Compound & Space group & System & lab value & Functional & Remark & Result \\
\hline
MoWSSe$_3$ & Pmn2$_1$ & 2D slab, 4 layers & - & PBE+D3(BJ) & - & calculated band gap 0.51 eV \\
InCuO$_2$ & R3m & - & InCuO2 (R-3m): volume = 13.60 Å³/atom (diffraction) & SevenNet-0 (machine-learned potential) & - & volume 14.2 Å³ per atom \\
RbC8 & P6/mmm & (10-10) surface, 8.5 Å film & - & PBE & doubtful: it includes the strain energy of another functional's geometry & surface energy 2.63 J/m² \\
InAl2N3 & P3m1 & (11-20) surface, 9.8 Å film & - & r2SCAN & - & ionization potential 5.31 eV \\
TiMoS2Te2 & P3m1 & - & - & rev-vdW-DF2 & - & density of states within about 0.4 eV of the Fermi level 0.440 states/eV per atom \\
ZrGeSb & P4/nmm & neutral Ge vacancy, 24-atom cell & - & LDA & - & density of states within about 0.4 eV of the Fermi level 0.399 states/eV per atom \\
Zr$_4$CuLiS$_8$ & I$\bar{4}$m2 & neutral point defect Vac$_\text{S}$ (next to 1 Li and 3 Zr), 28-atom cell & - & RPBE & doubtful: the average over energy may be far from the value at the Fermi level itself, and can even change the other way & density of states within about 0.4 eV of the Fermi level 0.439 states/eV per atom \\
Si$_3$C$_2$Ge & I$\bar{4}$m2 & (100) surface plane, 9.8 Å film & - & PBEsol & - & density of states within about 0.2 eV of the Fermi level 0.127 states/eV per atom \\
Na$_2$S & Fm$\bar{3}$m & (110) surface plane, 15.8 Å film & - & MACE-MPA-0+D3(BJ) (machine-learned potential) & - & surface energy 0.64 J/m² \\
SnGeSiN$_4$ & P2$_1$/m & - & - & PBEsol & - & shortest distance between two atoms 1.727 Å \\
Al2O3 & R-3 & Cd substituting for Al (site 2 of 3), 1 in 16 & - & PBEsol & doubtful: it includes the strain energy of another functional's geometry & substitution energy 7.94 eV \\
CoRuGeSi & P2$_1$ & (100) surface plane, 9.2 Å film & - & SevenNet-l3i5 (machine-learned potential) & - & surface energy 1.72 J/m² \\
MnNa$_2$Cl$_4$ & Pbam & (010) surface plane, 6.0 Å film & - & PBE & - & ionization potential 5.40 eV \\
Ga2AlAs2Sb & P3m1 & (11-20) surface, 4.1 Å film & - & r2SCAN & - & calculated smallest direct gap 1.910 eV \\
Al$_4$Ba & I4/mmm & (100) surface plane, 6.9 Å film & - & PBE & - & mean distance to the nearest neighbour 2.876 Å; distance between the film's outermost nuclei 4.856 Å; shortest distance between two atoms 2.687 Å \\
Zr2GeSiO8 & I-4 & neutral Si-on-Zr antisite (site 2 of 2), 24-atom cell, from the pure elements & - & SevenNet-l3i5 (machine-learned potential) & - & formation energy 5.24 eV \\
CuPt-ordered In$_2$PAs & R3m & (11$\bar{2}$0) surface plane, 6.3 Å film & - & HSE06 & - & calculated band gap 1.14 eV \\
CoFe$_3$ & Pmma & - & - & LDA & doubtful: it includes the strain energy of another functional's geometry & formation energy 0.03 eV per atom \\
TiGe$_2$O$_6$ & C2 & (001) surface plane, 5.8 Å film & - & LDA & - & electron affinity 5.02 eV \\
Pb$_2$SSe & R$\bar{3}$m & point defect Cl$_\text{S}$, 1 in 7 & - & PBE & - & substitution energy -0.25 eV \\
low quartz (SiO$_2$) & - & (0001) surface plane, 9.1 Å film & SiO2 (phase not stated): electron affinity = 0.9 eV & PBE & - & electron affinity 4.68 eV \\
Al$_2$AsSb & P3m1 & - & - & PBE+D3 & - & calculated band gap 0.31 eV \\
InAl$_5$N$_6$ & C2/m & - & - & SevenNet-l3i5 (machine-learned potential) & - & volume 9.2 Å³ per atom \\
GeSiC$_2$ & R3m & point defect In$_\text{Si}$, 1 in 7 & - & PBE & - & lattice constant a 3.196 Å; lattice constant c 16.50 Å; mean distance from the doped site to its 3 nearest neighbours 2.208 Å; change in volume per atom 3.030 % \\